Q: What does DFT-r2SCAN give for NiCo3Ti4 (R-3m)?
A: The C_abs/V of a small sphere in water (400–700 nm) is 9.2 μm²/μm³ and the C_abs/V of a small sphere in water (700–1350 nm) is 6.5 μm²/μm³.

Q: What does DFT-r2SCAN give for Na3Li2RuO6 (C2/m)?
A: The electronic density of states at the Fermi level N(E_F) is 0.31 per eV per atom.

Task: estimate the r²SCAN+U result for VPuLiF6 (P-31c).
Answer: closest Li–F contact distance 2.02 Å, closest V–F contact distance 2.07 Å and closest Pu–F contact distance 2.31 Å

Task: estimate the r²SCAN+rVV10 result for HoSI (Pmmn).
Answer: average net Bader charge per Ho atom 1.95 e, average net Bader charge per S atom -1.32 e and average net Bader charge per I atom -0.64 e

Task: estimate the DFT-r2SCAN result for LaAlB2O6 (R-3).
Answer: C15 -33.1 GPa

Q: What does r²SCAN shifted to the HSE06 gap give for K2SiTe3O12 (R-3m)?
A: The RI at 589 nm (polarization ⊥ c) is 1.82 and the index of refraction along c at a wavelength of 589 nm is 1.90.

Task: estimate the DFT-r2SCAN result for Ti10GeSb6 (P-31m).
Answer: electric field gradient V_zz at Ge -3.57 ×10²¹ V/m², germanium electric field gradient (EFG) asymmetry parameter 0.00, magnitude of e²qQ/h at the Ge site 16.9 MHz, position of the highest-frequency peak in the germanium NQR spectrum 2.82 MHz, electric field gradient V_zz at Sb 10.0 ×10²¹ V/m² and antimony electric field gradient (EFG) asymmetry parameter 0.83

Task: estimate the r²SCAN+rVV10 result for Sc2BiTe (Pbcm).
Answer: ρλ along the worst axis 33.6 ×10⁻¹⁶ Ω m²

Task: estimate the r²SCAN+U result for MoNaF6 (C2/m).
Answer: atomic volume 17 Å3/atom
Measurements on MoNaF6 (Fm-3m) find a volume of 17.19 Å³/atom (diffraction).

Q: What does DFT-r2SCAN give for ZnCa2AsP (Cmc21)?
A: The atomic volume is 23 Å3/atom.

Q: What does DFT-r2SCAN give for RhScPo (F-43m)?
A: The closest Rh–Po contact distance is 2.78 Å and the closest Sc–Rh contact distance is 2.78 Å.

Task: estimate the DFT-r2SCAN result for CoLi7N4 (P42/nmc).
Answer: average net Bader charge per Li atom 0.86 e, average net Bader charge per Co atom 1.12 e and average net Bader charge per N atom -1.78 e

Q: What does DFT-r2SCAN give for Li3CsCl4 (Cmcm)?
A: The atomic volume is 23 Å3/atom.

Q: What does DFT-HSE06 give for Cs3KCdCl6 (R-3c)?
A: The computed minimum vertical gap between the valence and conduction bands is 5.69 eV and the computed E_g (with SOC) is 5.58 eV.

Q: What does DFT-r2SCAN give for PtNiMo2 (Pmmn)?
A: The Re ε_r at 633 nm wavelength is 6.1 and the imaginary part of the dielectric function at 633 nm is 33.

Q: What does DFT-r2SCAN give for In2Pd3Sr2 (C2/m)?
A: The average net Bader charge per Sr atom is 1.32 e, the average net Bader charge per Pd atom is -0.91 e and the average net Bader charge per In atom is 0.05 e.

Task: estimate the DFT-r2SCAN result for NbV4B6 (Cmmm).
Answer: E_form -0.9 eV per atom

Q: What does r²SCAN+U give for GaMnF5 (C2/c)?
A: The volume dependence of the magnetic moment, ∂ln m/∂ln V is 0.02 and the bulk modulus (K) is 86.5 GPa.

Task: estimate the DFT-r2SCAN result for HfNb4Mn5 (P4/mmm).
Answer: C_abs/V of a small sphere in water (400–700 nm) 7.2 μm²/μm³ and C_abs/V of a small sphere in water (700–1350 nm) 2.6 μm²/μm³

Q: What does DFT-r2SCAN give for Zn3Sc2La (P4/mmm)?
A: The imaginary part of the interband dielectric function at 0.5 eV is 73, the imaginary part of the interband dielectric function at 0.75 eV is 27, the imaginary part of the interband dielectric function at 1 eV is 22, the imaginary part of the interband dielectric function at 1.25 eV is 23, the imaginary part of the interband dielectric function at 1.5 eV is 21 and the imaginary part of the interband dielectric function at 2 eV is 19.

Q: What does r²SCAN+rVV10 give for RhFeSe2 (P-4m2)?
A: The computed E_gap is 0.0 eV.

Task: estimate the DFT-r2SCAN result for Al4Ag8Sr (I4/mmm).
Answer: bulk modulus B_0 88 GPa

Q: What does r²SCAN+rVV10 give for C12H26N8O10Pt (P-1)?
A: The nitrogen 2p occupation number per atom is 3.4, the mean energy of the filled nitrogen 2p states measured from the valence band edge is -5.59 eV, the hydrogen 1s occupation number per atom is 0.6 and the mean energy of the filled hydrogen 1s states measured from the valence band edge is -5.78 eV.

Q: What does DFT-r2SCAN give for NpPaLi2N4 (I-4m2)?
A: The formation energy relative to the convex hull is 18 meV atom⁻¹, the cohesive energy (E_coh) is 5.55 eV per atom, the crystal density is 8.28 g/cc and the spin-orbit-corrected formation energy per atom is -1.454 eV per atom.